Calculations on cubic ordered Ge$_{0.125}$Si$_{0.875}$ (space group P$\bar{4}$3m, cubic) (+2% [111] uniaxial strain) with GFN1-xTB (tight binding) (remark: without LO-TO splitting) yield an ω$_{max}$(Γ) of 433 1/cm. With PBEsol, we obtain for Sc2InN3 (space group Immm) (-2.4% biaxial strain in the (001) plane) (remark: without LO-TO splitting) an ω$_{max}$(Γ) of 578 1/cm. With PET-MAD-S 1.6 (machine-learned potential), we obtain for orthorhombic TiVSi$_4$ (space group F222, orthorhombic) (remark: without LO-TO splitting) an ω$_{max}$(Γ) of 461 1/cm. With PET-OMat-S (machine-learned potential), we obtain for tetragonal Cs$_5$Sr$_2$Bi$_3$ (space group I4/mmm, tetragonal) (remark: without LO-TO splitting) an ω$_{max}$(Γ) of 101 1/cm. Calculations on monoclinic TiSi$_2$O$_6$ (space group C2, monoclinic) (biaxially strained by -1.5% in the (001) plane) with PBE (remark: without LO-TO splitting) yield an ω$_{max}$(Γ) of 1080 1/cm. With PET-OMat-S (machine-learned potential), we obtain for orthorhombic Mn$_3$Fe$_5$ (space group Cmm2, orthorhombic) (remark: without LO-TO splitting) an ω$_{max}$(Γ) of 305 1/cm. With PET-OMat-S (machine-learned potential), we obtain for tetragonal Fe$_6$PtNi (space group P4/mmm, tetragonal) (remark: doubtful: it relaxed to a cell whose proportions differ from the given one's by over 8%; without LO-TO splitting) an ω$_{max}$(Γ) of 289 1/cm. Calculations on orthorhombic ordered W$_{0.5}$Mo$_{0.5}$ (space group Cmmm, orthorhombic) with PET-OMat-S (machine-learned potential) (remark: without LO-TO splitting) yield an ω$_{max}$(Γ) of 240 1/cm. With PBEsol, we obtain for B20 RuSi (remark: without LO-TO splitting) an ω$_{max}$(Γ) of 445 1/cm. With PET-MAD-S 1.6 (machine-learned potential), we obtain for cubic PtPdSi (space group F$\bar{4}$3m, cubic) (+1.5% [001] uniaxial strain) (remark: without LO-TO splitting) an ω$_{max}$(Γ) of 312 1/cm. With PET-OMat-S (machine-learned potential), we obtain for Ru3O4 (space group Fd-3m) (remark: without LO-TO splitting) an ω$_{max}$(Γ) of 532 1/cm. With LDA, we obtain for 1T-HfTe$_2$ (remark: without LO-TO splitting) an ω$_{max}$(Γ) of 186 1/cm. In the lab, MgF2 (P42/mnm) shows a highest zone-centre phonon of 515 cm⁻¹ (polarized Raman scattering at room temperature). With PBE+D3(BJ), we obtain for trigonal MgF$_2$ (space group P$\bar{3}$m1, trigonal) (remark: without LO-TO splitting) an ω$_{max}$(Γ) of 400 1/cm. With PET-MAD-S 1.6 (machine-learned potential), we obtain for a 2D slab of SnZnTe$_2$ (remark: without LO-TO splitting) an ω$_{max}$(Γ) of 211 1/cm. With PET-OMat-S+D3(BJ) (machine-learned potential), we obtain for rhombohedral ordered YSc$_{0.5}$Ga$_{0.5}$N$_2$ (space group R3m, rhombohedral) (remark: without LO-TO splitting) an ω$_{max}$(Γ) of 612 1/cm. With PET-OMat-S (machine-learned potential), we obtain for tetragonal HfSiSe (space group P4/nmm, tetragonal) (+2% biaxial strain parallel to (001), zero out-of-plane strain) (remark: without LO-TO splitting) an ω$_{max}$(Γ) of 317 1/cm. As measured, unstrained GaP (zinc blende, F-43m) has a highest zone-centre phonon of 367 cm⁻¹ (Raman spectroscopy). With PBEsol, we obtain for hexagonal GaP (biaxially strained by +4.5% in the (11$\bar{2}$0) plane) (remark: without LO-TO splitting) an ω$_{max}$(Γ) of 338 1/cm. Calculations on a sheet of BiSbSTe2 with PBE (remark: without LO-TO splitting) yield an ω$_{max}$(Γ) of 215 1/cm. With revPBE+D3, we obtain for tetragonal ordered Rb$_{0.5}$K$_{0.5}$Br$_{0.5}$I$_{0.5}$ (space group P4/mmm, tetragonal) (remark: without LO-TO splitting) an ω$_{max}$(Γ) of 97 1/cm. Calculations on orthorhombic Sn$_2$TiSiO$_8$ (space group Cmm2, orthorhombic) with rigid-ion Morse (force field) (remark: without LO-TO splitting) yield an ω$_{max}$(Γ) of 918 1/cm. As measured, unstrained CsI (Pm-3m) has a highest zone-centre phonon of 63.7 cm⁻¹ (give or take 1.7). With AM05, we obtain for cubic CsI (space group Pm$\bar{3}$m, cubic) (in the CsBr lattice) (remark: without LO-TO splitting) an ω$_{max}$(Γ) of 79 1/cm. Experimentally, YNbO4 (M fergusonite (monoclinic), C2/c) has a highest zone-centre phonon of 832 cm⁻¹ (Raman-active modes only, Raman spectroscopy). With MACE-MPA-0 (machine-learned potential), we obtain for orthorhombic YNbO$_4$ (space group Cmmm, orthorhombic) (remark: without LO-TO splitting) an ω$_{max}$(Γ) of 742 1/cm. Calculations on CsCl-type CoAl (+1% [111] uniaxial strain) with PBE (remark: without LO-TO splitting) yield an ω$_{max}$(Γ) of 329 1/cm. Calculations on chalcopyrite AgInS$_2$ (biaxially strained by -2% in the (110) plane) with SevenNet-l3i5 (machine-learned potential) (remark: without LO-TO splitting) yield an ω$_{max}$(Γ) of 304 1/cm.